Simulation summary

PBEsol gives zinc-blende InP (biaxially strained by -1.5% in the (001) plane) (remark: without LO-TO splitting) a maximum zone-center phonon frequency (no LO-TO splitting) of 304 cm-1. Experiment gives unstrained InP (zinc blende (B3), F-43m) a highest zone-centre phonon of 306.9 cm⁻¹ (confocal micro-Raman). PET-OMAD-S (machine-learned potential) gives delafossite CuAlO2 (R-3m) (uniaxial strain ∥ [11-20]: +0.75%) a Tr(κL)/3 at 300 K of 44.54 W/mK, a lattice thermal conductivity κ⊥ (normal to c) at 300 K of 41.32 W/mK, a κph ∥ c at 300 K of 50.99 W/mK and a mean κ_lat of the monoisotopic crystal at T = 300 K of 45.07 W/mK. In experiments on unstrained CuAlO2 (delafossite, R-3m), the thermal conductivity is 3.5 W/(m K) (298 K, bulk material). PBEsol gives alpha-MoB2 a Debye temperature ΘD from the average sound velocity of 774.8 K. When MoB2 (phase not stated) is measured, the Debye temperature is 534 K (calorimetric, low-temperature heat capacity). PBEsol gives B1 BaTe a Tr(κL)/3 at 300 K of 7.978 W/mK and a mean κ_lat of the monoisotopic crystal at T = 300 K of 8.199 W/mK. PBE predicts that MgZnSe2 (P-4m2) has an alloy formation enthalpy from the F-43m parent compounds ZnSe and MgSe of 13.81 meV/atom. PBEsol gives α-B a directionally averaged hole effective mass (harmonic mean) of 0.278 m_e. Measurements on B (β-rhombohedral, R-3m) find a hole mass of 1.8 m_e. r²SCAN predicts that YNi2B2C (I4/mmm) (biaxially strained by -1% in the (001) plane) has a DOS within ~0.2 eV of EF of 0.486 states/eV per atom, an intraband plasma frequency ωp (isotropic average) of 4.785 eV, a Drude plasma frequency for light polarized in the basal plane of 4.868 eV, a free-carrier plasma energy in the c direction of 4.615 eV, an orientation-averaged ρλ product of 9.724 10⁻¹⁶ Ω m² and a product of resistivity and electron mean free path in the ab plane of 9.668 10⁻¹⁶ Ω m². Experimentally, unstrained YNi2B2C (I4/mmm) has a plasma energy of 4.25 eV (reflectance and EELS) and a plasma energy of 4.25 eV (by reflectance and electron energy loss). PBE gives rock-salt TiN a DOS within ~0.2 eV of EF of 0.427 states/eV per atom and a ⟨vF⟩ of 6.982 10⁵ m/s. PBEsol predicts that PbCl2 (Fm-3m) has a cell volume per atom of 28 Å3/atom. As measured, PbCl2 (Pnma) has a volume of 25.91 Å³/atom (diffraction). PBEsol predicts that c-BN has a unit-cell edge length a of 3.607 Å, a D_calc of 3.511 g/cc, an average distance from each atom to its closest neighbor of 1.562 Å, a shortest bond length from N to its first coordination sphere of 1.562 Å and a first-shell N bond distance (max.) of 1.562 Å. Experimentally, it has a = 3.616 Å (cubic, 300 K) and a density of 3.5 g/cm³ (cubic (zincblende), X-ray lattice constant). PBEsol predicts that rock-salt SrS (Fm-3m) (biaxially strained by -0.75% in the (001) plane) has a Hill-averaged Poisson ratio of 0.239, a speed of sound (longitudinal, polycrystalline) of 5.231 km/s, an isotropic aggregate VS of 3.062 km/s and a Debye temperature ΘD from the average sound velocity of 340.2 K. MACE-MPA-0 (machine-learned potential) gives InGaNSb (R3m) a C44 of 23.09 GPa, a Hill-averaged Poisson ratio of 0.334, a speed of sound (longitudinal, polycrystalline) of 3.714 km/s, an isotropic aggregate VS of 1.854 km/s and a Debye temperature ΘD from the average sound velocity of 220.3 K. PET-MAD-S 1.6+D3(BJ) (machine-learned potential) predicts that 1T-SnS2 (under 0.5 GPa pressure) has a cell volume per atom of 23 Å3/atom. HSE06@PBE gives zinc-blende GaP a computed band gap of 2.2 eV. Experimentally, it has a band gap of 2.24 eV (p-type). GLLB-SC gives cubic Li3Bi (Fm-3m) a me* of 0.34 m_e. PBEsol gives SnCu2Sb (P-6m2) (remark: without LO-TO splitting) a maximum zone-center phonon frequency (no LO-TO splitting) of 229 cm-1. HSE06@PBE predicts that zinc-blende AlP (uniaxially strained by +2% along [001], zero transverse strain) has a computed band gap of 2.3 eV. Measurements on unstrained AlP (F-43m) find a band gap of 2.45 eV (300 K). PBEsol gives HfSiC2 (P3m1) (-2.4% uniaxial strain along [1-100]) an incompressibility of 177 GPa. rSCAN predicts that LaAl2Sb2 (P-3m1) (on the lattice of LaAl2Ge2) has a DOS within ~0.2 eV of EF of 0.563 states/eV per atom. HSE06@PBE predicts that BAl2PAs2 (P3m1) has a computed band gap of 1.4 eV. PBE gives Li8Se3O (Pm-3m) an εs of 26. r²SCAN predicts that MoTi2N3 (I4/mmm) has an incompressibility of 313 GPa. r²SCAN gives Ga2AlP2N (I-4m2) a directionally averaged hole effective mass (harmonic mean) of 0.298 m_e. r²SCAN predicts that cubic BAs has a me* of 0.29 m_e. r²SCAN gives MAX-phase Nb2CGa a computed band gap of 0.0 eV. optB88-vdW gives GaAl2P3 (I-4m2) a cell volume per atom of 21 Å3/atom. SCAN predicts that cuprite Cu2O (biaxially strained by -0.5% in the (001) plane) has a me* of 0.93 m_e. Experiment gives unstrained Cu2O (Pn-3m) an electron mass of 0.96 m_e. LDA gives MgZnO2 (P3m1) (biaxially strained by +1.5% in the (0001) plane, cell otherwise fixed) a strain energy Es of 5.340 meV/atom and an average in-plane stress (σxx + σyy)/2 (tensile > 0) of 4.720 GPa. r²SCAN gives TiTaW2 (P4/mmm) an incompressibility of 229 GPa. HSEsol predicts that B20 CoSi (P213) (at 1.5 GPa) has a computed band gap of 0.0 eV. PBEsol gives Ba2Mg4BiAs3 (Cm) a cell volume per atom of 28 Å3/atom. PET-OMAD-S (machine-learned potential) predicts that AlB2-type VB2 (uniaxial strain ∥ [11-20]: +0.75%) has a strain energy Es of 0.853 meV/atom and a uniaxial stress (tension positive) of 4.597 GPa.